Computed values

r2SCAN predicts that CsLiTe [P4/nmm] has a volume of 35.6 Å³ per atom.
r2SCAN gives Cs2F5KTl2 [P42/m, #84] a mass per unit volume of 5.76 g/cm3, an E_hull (compound itself excluded from the hull) of 37 meV atom⁻¹ and an atomization energy per atom of 3.52 eV per atom.
DD-r2SCANH predicts that H4O20Si9 [C2, #5] has a calculated bandgap of 10.53 eV.
r2SCAN predicts that BrCl2Rb [Pa-3, #205] has a net magnetization of 0.00 μ_B/atom.
r2SCAN+U predicts that MnO4Pd3 [Cmmm, #65] has a maximum local magnetic moment of 4.04 μ_B, a magnetization of 0.00 T and an energy advantage of parallel spin alignment over the best alternative arrangement of -14.2 meV per magnetic atom.
r2SCAN gives CeCu2K2S4 [C2/m, #12] a volume of 22.5 Å³ per atom.
r2SCAN gives Fe(OH)Cl2·H2O [P1, #1] a net magnetization of 0.00 μ_B/atom.
r2SCAN+rVV10 predicts that SbC2H5Cl2 [P-1, #2] has a volume of 13.9 Å³ per atom.
Measurements on B (phase not stated) find a density of 2.34 g/cm³ (298 K) and a cohesive energy of 582 kJ/mol (atomisation enthalpy at 298 K). PBE gives elemental boron [Cmce, #64] a mass per unit volume of 2.81 g/cm3, an E_hull (compound itself excluded from the hull) of 274 meV atom⁻¹, an atomization energy per atom of 5.98 eV per atom and a density of states at the Fermi level of 0.04 per eV per atom.
Experimentally, CsPbI3 (Pnma) has a volume of 47.46 Å³/atom (295 K, diffraction). r2SCAN+rVV10 predicts that α-caesium lead triiodide [Pm-3m, #221] has a volume of 49.3 Å³ per atom.
PBE predicts that ScInF6 [P-31c] has a mass per unit volume of 3.73 g/cm3, an E_hull (compound itself excluded from the hull) of 18 meV atom⁻¹ and an atomization energy per atom of 4.89 eV per atom.
r2SCAN gives the (010) surface plane of BPd3 [Pnma, #62] a work function Φ of 4.30 eV.
HSE06 gives CrCs2Se2 [Immm, #71] a calculated minimum vertical gap between the valence and conduction bands of 2.76 eV.
an independent-particle absorption spectrum with spin-orbit coupling (PBE, with HSE06's shift) gives SrCd2I6 [P-3m1] (gap: HSE06, wavelength: 589, thickness: 500) an absorption coefficient α at λ = 589 nm (SOC included) of 0.00 per μm.
r2SCAN+rVV10 predicts that silver chromium disulfide [Fd-3m, #227] has a calculated bandgap of 0.58 eV.
Experimentally, PbF4 (I4/mmm) has a volume of 14.48 Å³/atom (diffraction). PBE predicts that PbF4 [F222] has a volume of 25.4 Å³ per atom.